Cu2ZnSnS4 (I-42m, #121), Zn-site Ag, on 1 of 4 sublattice sites by HSE06 → computed widest DOS gap near the Fermi level EF 1.114 eV, computed gap between the highest occupied and lowest unoccupied levels 0.000 eV
ordered InSe0.75S0.25, Se-site Sb (site 3 of 3) in a sheet, on 1 of 12 sublattice sites by HISS → computed widest DOS gap near the Fermi level EF 1.305 eV, computed gap between the highest occupied and lowest unoccupied levels 1.034 eV, net magnetic moment of the simulation cell (spin only) 1 μ_B, largest local spin magnetic moment μ_spin 0.335 μ_B
ordered In0.125Ga0.875P0.625As0.375 (Pm, #6), neutral O interstitial defect, 32-atom supercell by TASK → computed widest DOS gap near the Fermi level EF 1.939 eV, computed gap between the highest occupied and lowest unoccupied levels 1.939 eV
CsH6AsC2Se2 (C2/c, #15), As-site Si, on 1 of 4 sublattice sites by GW (G₀W₀@r2SCAN) (remark: doubtful) → computed widest DOS gap near the Fermi level EF 2.893 eV
Li2MgTiO4 (I-4m2, #119), neutral vacant O site (6-fold site), 40-atom supercell by r2SCAN → computed widest DOS gap near the Fermi level EF 2.170 eV, computed gap between the highest occupied and lowest unoccupied levels 0.000 eV
Ga2S2Se (I41md) by HISS → computed widest DOS gap near the Fermi level EF 3.936 eV, computed gap between the highest occupied and lowest unoccupied levels 3.936 eV
Cd3SSeTe (Pm), neutral Se vacancy (site 2 of 2), 24-atom cell by HSE06 → computed widest DOS gap near the Fermi level EF 1.617 eV, computed gap between the highest occupied and lowest unoccupied levels 1.617 eV
tetragonal SrTiO3 (I4/mcm), Sc substituting for Sr, 1 in 8 by HSE06 → computed widest DOS gap near the Fermi level EF 3.716 eV, computed gap between the highest occupied and lowest unoccupied levels 0.000 eV [measured: undoped SrTiO3 (I4/mcm): band gap 3.2 eV (single crystal, 4.2 K, spectroscopic ellipsometry)]
SrZnC2N4 (P21/m), Al substituting for C (site 1 of 2), 1 in 8 by MVS → computed widest DOS gap near the Fermi level EF 3.152 eV, computed gap between the highest occupied and lowest unoccupied levels 0.000 eV
ZnGa2Se4 (P-42m), Hg substituting for Ga, 1 in 8 by HSE06 → computed widest DOS gap near the Fermi level EF 2.003 eV, computed gap between the highest occupied and lowest unoccupied levels 0.000 eV [measured: undoped ZnGa2Se4 (phase not stated): band gap 2.2 eV (298 K, approximate)]
Sn3Si5C2Ge6 (P1) by HSE06 → computed widest DOS gap near the Fermi level EF 0.468 eV, computed gap between the highest occupied and lowest unoccupied levels 0.468 eV
NaSe (P63/mmc) by optB88-vdW → computed widest DOS gap near the Fermi level EF 0.558 eV, computed gap between the highest occupied and lowest unoccupied levels 0.558 eV
BaH2O7Br2 (C2/c, #15), O-site S (site 4 of 4), on 1 of 14 sublattice sites by HSE06 → computed widest DOS gap near the Fermi level EF 4.466 eV, computed gap between the highest occupied and lowest unoccupied levels 4.466 eV
Cd5ZnS6 (Pm, #6), neutral vacant Cd site (site 5 of 5), 24-atom supercell by PBEsol (remark: doubtful: the moment doesn't fit the electron count, so bands are partly filled on this k-mesh) → computed widest DOS gap near the Fermi level EF 1.222 eV, computed gap between the highest occupied and lowest unoccupied levels 0.000 eV
ordered Cs0.5K1.5AuSb (Pm, #6) by MS-B86bl → computed widest DOS gap near the Fermi level EF 1.054 eV, computed gap between the highest occupied and lowest unoccupied levels 1.054 eV
K2RuO2F4 (C2/m, #12), O-site N, on 1 of 8 sublattice sites by HSE12 → computed widest DOS gap near the Fermi level EF 2.844 eV, computed gap between the highest occupied and lowest unoccupied levels 2.844 eV, net magnetic moment of the simulation cell (spin only) 1 μ_B, largest local spin magnetic moment μ_spin 0.458 μ_B
ZrSe2Br2 (P-1, #2), neutral Br self-interstitial, 30-atom supercell by TASK → computed widest DOS gap near the Fermi level EF 0.940 eV, computed gap between the highest occupied and lowest unoccupied levels 0.377 eV
defect chalcopyrite HgAl2Te4, Al-site In (site 2 of 2), on 1 of 10 sublattice sites by vdW-DF3-opt1 → computed widest DOS gap near the Fermi level EF 1.057 eV, computed gap between the highest occupied and lowest unoccupied levels 1.057 eV
AuOCl (R-3, #148), neutral Cl-on-Au antisite, 36-atom supercell by RS-DDH → computed widest DOS gap near the Fermi level EF 2.598 eV, computed gap between the highest occupied and lowest unoccupied levels 2.598 eV
YCuS2 (P21/c, #14) by TPSSh → computed widest DOS gap near the Fermi level EF 1.974 eV, computed gap between the highest occupied and lowest unoccupied levels 1.974 eV
HfTiPtS6 (P3m1, #156), neutral Hf-on-Pt antisite, 36-atom supercell by DD-RSH-CAM → computed widest DOS gap near the Fermi level EF 1.158 eV, computed gap between the highest occupied and lowest unoccupied levels 1.158 eV
HgTe (P3221), Mn substituting for Hg, 1 in 12 by HISS → computed widest DOS gap near the Fermi level EF 1.489 eV, computed gap between the highest occupied and lowest unoccupied levels 1.489 eV, net magnetic moment of the simulation cell (spin only) 5 μ_B, largest local spin magnetic moment μ_spin 4.693 μ_B [measured: undoped HgTe (F-43m): band gap 0 eV (a semimetal, at an unstated temperature)]
Ga2Te2BrI (Cm), neutral He interstitial, 36-atom cell by TASK → computed widest DOS gap near the Fermi level EF 1.681 eV, computed gap between the highest occupied and lowest unoccupied levels 1.681 eV
ordered BeSn0.5Si0.5As2 (I-4, #82), As-site Bi, x_Bi = 25% by QSGW → computed widest DOS gap near the Fermi level EF 0.779 eV, computed gap between the highest occupied and lowest unoccupied levels 0.779 eV
NaCrSe2 (R3m) by PBEsol → computed widest DOS gap near the Fermi level EF 0.673 eV, computed gap between the highest occupied and lowest unoccupied levels 0.673 eV
GeSb4S7 (P-3m1, #164) by r2SCAN50 (remark: doubtful) → computed widest DOS gap near the Fermi level EF 2.541 eV, computed gap between the highest occupied and lowest unoccupied levels 2.541 eV
MgPb2Se3 (P-3m1, #164), neutral vacant Mg site, 48-atom supercell by r2SCAN → computed widest DOS gap near the Fermi level EF 0.499 eV, computed gap between the highest occupied and lowest unoccupied levels 0.000 eV
ordered Sn0.375Ge0.625Se0.125Te0.875 (P1, #1) by HSE06 → computed widest DOS gap near the Fermi level EF 0.586 eV, computed gap between the highest occupied and lowest unoccupied levels 0.586 eV
Pb3SnSeTe3 (P4mm, #99) by HISS → computed widest DOS gap near the Fermi level EF 0.388 eV, computed gap between the highest occupied and lowest unoccupied levels 0.388 eV
HfSnPtS6, Pt-site Al in a sheet, on 1 of 4 sublattice sites by WC → computed widest DOS gap near the Fermi level EF 1.408 eV, computed gap between the highest occupied and lowest unoccupied levels 0.000 eV
InAl2BP4 (Pm, #6), neutral In-on-B antisite, 32-atom supercell by GW (G₀W₀@r2SCAN) → computed widest DOS gap near the Fermi level EF 1.648 eV, computed gap between the highest occupied and lowest unoccupied levels 1.648 eV
ordered Mg0.25Zn0.75S0.5Se0.5 (P3m1, #156) by SOGGA → computed widest DOS gap near the Fermi level EF 1.319 eV, computed gap between the highest occupied and lowest unoccupied levels 1.319 eV